{"formula": "UPSe", "sg": "P4/nmm", "xc": "r2SCAN", "net moment [μB/atom]": 0.83, "expt.": "UPSe (I4/mmm): saturation moment per atom 0.3433 μB (5 K, spontaneous moment from easy-axis magnetisation)"}
{"formula": "triclinic C4H6O2S2", "sg": "P-1", "xc": "HSE06+D3", "calculated band gap [eV]": 3.86}
{"formula": "tetragonal FeSbO4", "sg": "I41md", "case": "constrained to the FeBiO4 lattice", "xc": "r2SCAN", "remark": "doubtful: a missing or small moment may come from starting with too little spin, or none", "net moment [μB/atom]": 0.54}
{"formula": "tetragonal GeCO4", "sg": "I-4", "xc": "HSE06", "density [g/cm³]": 3.700, "mean distance to the nearest neighbour [Å]": 1.445, "lattice constant a [Å]": 4.476, "lattice constant c [Å]": 6.660, "mean distance from the C site to its 4 nearest neighbours [Å]": 1.384}